{"compound": "PuPtZn", "space_group": "Imma, #74", "method": "DFT-PBE", "formation energy per atom [eV/atom]": -0.59}
{"compound": "AgHg4O4F", "space_group": "C2/c", "method": "DD-r2SCANH with spin-orbit coupling", "lowest direct band-to-band transition energy minus band gap in DD-r2SCANH [eV]": 0.01}
{"compound": "KNaFe2AuO3", "space_group": "C2, #5", "method": "DFT (r2SCAN)", "energy lowering from the most stable collinear to a non-collinear spin structure [meV per magnetic atom]": 0.0, "energy gain of noncollinear order at fixed geometry [meV per magnetic atom]": 0.0, "energy gain of noncoplanar order over the lowest coplanar or collinear state [meV per magnetic atom]": 0.0, "stabilization energy of the most stable spin configuration found, collinear or not, relative to the trial's own configuration [meV per magnetic atom]": 0.0, "m_net per magnetic atom (spins free to rotate) [μ_B]": 0.42, "magnetization allowing for noncollinear spins [T]": 0.07}
{"compound": "Mn2(CO3)(SeO3)", "space_group": "Pmc21", "method": "r2SCAN+U", "magnetic moment [μB/atom]": 0.00}
{"compound": "alpha-lead dioxide", "space_group": "Pbcn, #60", "method": "DFT-PBE", "formation energy per atom [eV/atom]": -0.79, "expt.": "formation enthalpy = -265.95 kJ/mol (α (columbite type))"}
{"compound": "thallium bismuth selenide", "space_group": "R-3m, #166", "method": "DFT (r2SCAN)", "ρ_calc [g/cm³]": 7.86, "formation energy with respect to competing phases [meV/atom]": -49, "crystal binding energy relative to isolated atoms [eV/atom]": 2.86}
{"compound": "KFe2S3", "space_group": "Cmcm, #63", "method": "DFT (r2SCAN)", "maximum atomic magnetic moment μ_max [μ_B]": 3.07, "saturation magnetic polarisation J_s [T]": 0.00}
{"compound": "FeRhO3", "space_group": "R-3, #148", "method": "r2SCAN+U", "magnetic moment [μB/atom]": 0.00}
{"compound": "strontium iodate", "space_group": "C2/c, #15", "method": "DFT-PBE", "mean atomic volume [A^3/atom]": 17.9, "expt.": "Sr(IO3)2 (P-1): volume = 16.06 Å³/atom (296 K, diffraction)"}
{"compound": "LuSF", "space_group": "R-3m, #166", "method": "DFT-PBE", "formation energy per atom [eV/atom]": -2.89}
{"compound": "Na3Mn2Sb3O12", "space_group": "P2, #3", "method": "r2SCAN+U", "remark": "the magnetic order is undecided", "magnetic moment [μB/atom]": 0.10}
{"compound": "RbMo3O8", "space_group": "P-3m1, #164", "method": "hybrid DFT (HSE06)", "calculated E_g^dir [eV]": 2.26, "ρ_calc [g/cm³]": 3.71}
{"compound": "Al2SiO5", "space_group": "Cc", "method": "r2SCAN0", "calculated VBM–CBM gap [eV]": 9.29, "expt.": "Al2SiO5 (Pnma): band gap = 9.1 eV (single crystal, XPS valence edge plus core-level electron energy loss onset)"}
{"compound": "Rh2SbTe2", "space_group": "R3m, #160", "method": "r2SCAN+rVV10", "ρ_calc [g/cm³]": 8.48, "crystal binding energy relative to isolated atoms [eV/atom]": 4.32, "Fermi-level density of states [per eV per atom]": 0.44}
{"compound": "K2NaOF", "space_group": "P4/nmm, #129", "method": "DFT (r2SCAN)", "magnetic moment [μB/atom]": 0.00}
{"compound": "PaMn2P2", "space_group": "Pnma, #62", "method": "DFT-PBE", "formation energy per atom [eV/atom]": -0.81}
{"compound": "Sr2TiGeN4", "space_group": "P4mm, #99", "method": "hybrid DFT (HSE06)", "calculated E_g^dir [eV]": 1.59, "ρ_calc [g/cm³]": 5.16, "formation energy with respect to competing phases [meV/atom]": 153}
{"compound": "rubidium magnesium hydride", "space_group": "P6_3/mmc, #194", "method": "DFT (r2SCAN)", "formation energy per atom [eV/atom]": -0.33}
{"compound": "NiBe2", "space_group": "Fddd, #70", "method": "DFT (r2SCAN)", "formation energy per atom [eV/atom]": -0.33}
{"compound": "TiPtAl", "space_group": "P6_3/mmc, #194", "system": "NSP calculation", "method": "DFT (r2SCAN)", "mean atomic volume [A^3/atom]": 15.2}
{"compound": "Er2CuO4", "space_group": "I4/mmm", "method": "hybrid DFT (HSE06)", "remark": "4f levels left out", "calculated VBM–CBM gap [eV]": 2.58}
{"compound": "ScBeSi", "space_group": "P-6m2, #187", "method": "DFT (r2SCAN)", "mean atomic volume [A^3/atom]": 15.1}
{"compound": "Re3AsS3", "space_group": "R-3, #148", "method": "DFT (r2SCAN)", "shear modulus μ [GPa]": 44.9, "Young's modulus E [GPa]": 108}
{"compound": "Cs6La2I7Br5", "space_group": "P1, #1", "method": "hybrid DFT (HSE06)", "calculated VBM–CBM gap [eV]": 4.51}